Computed values

At the PBEsol level, CuAg₃ intermetallic in Pm3̄m, #221 shows a volume of 15.5 Å^3/atom. According to PET-OMat-S (machine-learned potential), AsIn₄NP₂ in Pm, #6 (-1% biaxial strain parallel to (100)) has a volume of 23.8 Å^3/atom. According to PET-MAD-S 1.6 (machine-learned potential), the silver tin telluride Ag₂SnTe₃ in Cmc2₁, #36 has a volume of 33.7 Å^3/atom. At the PBEsol level, Pd₆AuCu intermetallic in P4/mmm, #123 (ε_[001] = +1.2%, uniaxial) shows a volume of 14.5 Å^3/atom. At the PBEsol level, MnAu9Co2 in P4/mmm shows a volume of 15.9 Å^3/atom. According to r²SCAN, the tungsten molybdenum nitride W₃MoN₄ in Fmm2, #42 has a volume of 10.2 Å^3/atom. At the PBEsol level, Co₂GaGeNb₂ in Pmc2₁, #26 shows a volume of 13.8 Å^3/atom. Experimentally, unstrained C32H16B2Co2O8 (P-1) has a volume of 11.81 Å³/atom (93 K, diffraction). According to r²SCAN+rVV10, C32H16B2Co2O8 in P-1 (+2.4% uniaxial strain along [100]) has a volume of 11.4 Å^3/atom. At the PBEsol level, CrMo2Si2C5 in P3m1 shows a volume of 11.2 Å^3/atom. According to LDA, BaSrPt in P4/nmm has a volume of 31.7 Å^3/atom. According to revTPSS, cubic double perovskite strontium aluminum niobate has a volume of 12.1 Å^3/atom. At the PBEsol level, Ti₄Ag₃Au₅ intermetallic in Imm2, #44 shows a volume of 16.7 Å^3/atom. At the HISS level, TaNbWMo intermetallic in F4̄3m, #216 (ε_[001] = +1.5%, uniaxial) shows a volume of 16.6 Å^3/atom. At the PET-MAD-S 1.6 (machine-learned potential) level, the lead cadmium selenide PbCd₄Se₅ in Imm2, #44 shows a volume of 30.8 Å^3/atom. At the rev-vdW-DF2 level, the vanadium tin selenide VSn₂Se₆ in C2/m, #12 (ε_[010] = +2%, uniaxial) shows a volume of 24.2 Å^3/atom. At the PBEsol level, GeSc₂Se in Pmmm, #47 shows a volume of 20.0 Å^3/atom.